Crystal	Space group	System	Method	Result	lab value
Cu2 In1 O4 Sc1	P$\bar{3}$m1, trigonal	-	MACE-MPA-0 (machine-learned potential)	elastic tensor component C$_{44}$ 15.23 GPa; Poisson's ratio (Voigt–Reuss–Hill average) 0.366; longitudinal sound velocity v$_{l}$ (polycrystalline) 5.684 km s⁻¹; polycrystalline shear wave velocity 2.611 km s⁻¹; Debye temperature Θ$_{D}$ from the average sound velocity 365.7 K	-
zircon-type yttrium arsenate	I4$_{1}$/amd, tetragonal	+1.6% uniaxial strain along [100]	DFT (r2SCAN)	volume per atom 13.3 Å³ per atom	unstrained YAsO4 (I41/amd): volume 12.40 Å³/atom (diffraction)
LiPt2Ge	Fm-3m	-	DFT (PBEsol)	calculated VBM–CBM gap 0.00 eV	-
GeS (germanium monosulfide)	R3m, rhombohedral	-	DFT (PBE)	bulk modulus 38 GPa	GeS (alpha-SnS type, Pnma): bulk modulus 40.7 GPa
FeGeO3	C2/c	+3% biaxial strain in the (001) plane, other dimensions held	DFT (PBE)	magnetic moment 0.80 μB/atom	-
TaGe	Pm	-	DFT (PBE)	density of states within about 0.4 eV of the Fermi energy 0.550 states/eV per atom	-
Nb3 Se6 Ta1	Pm, monoclinic	-	DFT (PBEsol)	shortest Nb–X distance (X in the first shell) 2.508 Å; distance from niobium to the furthest atom in its first coordination sphere 2.955 Å	-
Cd3 Se2 Sn1 Te2	Pm, monoclinic	on the lattice of SnGe3Se2Te2	DFT-LDA	density of states within about 0.2 eV of the Fermi energy 0.241 states/eV per atom	-